DFT results

diamond-cubic Ge (space group Fd-3m), external pressure of 8 GPa / Tersoff (force field) / bulk modulus: 109 GPa; vs measured: Ge (diamond cubic, Fd-3m) at ambient pressure: bulk modulus = 75.8 GPa
ordered Ge0.1Si0.9 (space group R3m) / PET-OMat-S (machine-learned potential) / bulk modulus: 84 GPa
ErMn2AlAs (space group I4mm) / SevenNet-0 (machine-learned potential) / bulk modulus: 87 GPa
BaAl2HfO6 (space group P4/mmm) / MACE-MPA-0 (machine-learned potential) / bulk modulus: 180 GPa
Sc2F3Br3 (space group R3) / SevenNet-0+D3(BJ) (machine-learned potential) / bulk modulus: 23 GPa
hcp Ru / GFN1-xTB (tight binding) / bulk modulus: 215 GPa; vs measured: bulk modulus = 320.8 GPa (300 K)
ZrTa2N3 (space group I4/mmm) / PBE / bulk modulus: 299 GPa
TaRuAgCo (space group Pmmm) / PET-OMat-S (machine-learned potential) / bulk modulus: 201 GPa
LaBi3 (space group Pm-3m) / r2SCAN / bulk modulus: 56 GPa
B2 CoAl (space group Pm-3m) / PBEsol / bulk modulus: 195 GPa; vs measured: bulk modulus = 162 GPa (CsCl type)
CuZn5Te6 (space group P3m1) / PET-OMat-S (machine-learned potential) / bulk modulus: 43 GPa
ordered Mg0.5Cd0.5O (space group P3m1) / r2SCAN / bulk modulus: 111 GPa
Mn2Fe2CoNi3 (space group P4mm) / MEAM (force field) / bulk modulus: 175 GPa
ZrTaNb2N4 (space group Pmm2) / SevenNet-l3i5 (machine-learned potential) / bulk modulus: 293 GPa
face-centered cubic Au / PBEsol (remark: doubtful) / bulk modulus: 176 GPa; vs measured: bulk modulus = 166 GPa (approximate)
CaAl2 (space group P6/mmm), started as P6/mmm / vdW-DF-cx / bulk modulus: 50 GPa; vs measured: CaAl2 (Fd-3m): bulk modulus = 47 GPa